{"compound": "AgAlCo2", "space_group": "P3m1", "method": "HSE", "magnetic moment [μB/atom]": 1.03}
{"compound": "cesium lead iodide dibromide (CsPbIBr2)", "space_group": "Pmn2_1", "method": "HSE", "average nearest-neighbor distance for iodine atoms [Å]": 3.156}
{"compound": "InLi2SbSe4", "space_group": "I-4m2", "method": "r²SCAN", "remark": "doubtful: it includes the strain energy of another functional's geometry", "mixing energy relative to LiInSe2 and LiSbSe2 in the I41/amd structure [meV atom⁻¹]": 4.809}
{"compound": "Mg4NbRh5", "space_group": "P4/mmm", "system": "niobium-site vanadium, 1/4 substitution", "method": "r²SCAN", "a-axis length [Å]": 3.118, "c-axis length [Å]": 15.41, "⟨d⟩ from the doped site to its 8 NNs [Å]": 2.672, "per-atom volume change ΔV/V_0 [%]": -1.122}
{"compound": "stishovite (silicon dioxide)", "system": "silicon-site sodium, doped with 25% sodium", "method": "WC", "calculated widest gap in the density of states around E_F [eV]": 3.994, "calculated HOMO-LUMO energy gap ΔE_HL [eV]": 0.000, "measured": "undoped SiO2 (P42/mnm): optical gap = 8.75 eV (single crystal, 290 K, optical absorption threshold)"}
{"compound": "AlAuTi", "system": "slab model of the (11-20) surface, approximately 11 Å thick, with In on the outermost Al sites", "method": "GGA-PBEsol", "E_vac − E_F [eV]": 4.54}
{"compound": "Bi2InY", "system": "slab model of the (110) surface, approximately 9 Å thick, with Lu on the outermost Y sites", "method": "GGA-PBEsol", "remark": "doubtful", "mean density of states in a window of roughly ±0.2 eV centred on E_F [states/eV per atom]": 0.501}
{"compound": "GeO4Sn", "space_group": "Pmmm", "method": "r²SCAN", "a-axis length [Å]": 3.043, "lattice parameter b [Å]": 6.492, "c-axis length [Å]": 6.537}
{"compound": "Ta5Ni8", "space_group": "R-3m", "system": "(10-11) surface, 4.1 Å film", "method": "r²SCAN", "mean density of states in a window of roughly ±0.2 eV centred on E_F [states/eV per atom]": 1.161}
{"compound": "Ta3W2Mo2", "space_group": "P-1", "system": "(010) surface, 11.9 Å film", "method": "r²SCAN", "average distance from each atom to its closest neighbor [Å]": 2.664, "slab thickness d between the centres of the outermost atoms [Å]": 10.69, "minimum atomic pair distance r_min [Å]": 2.578}
{"compound": "Cu2STe(110) surface", "space_group": "I-42d", "system": "film thickness 3.9 Å", "method": "GGA-PBEsol", "E_vac − E_F [eV]": 5.41}
{"compound": "La4Ag2O", "space_group": "I4/mmm", "system": "neutral La vacancy (next to 1 Ag and 1 O), 35-atom cell, from the pure elements", "method": "PET-MAD-S 1.6 (machine-learned potential)", "formation energy E_f [eV]": 1.94}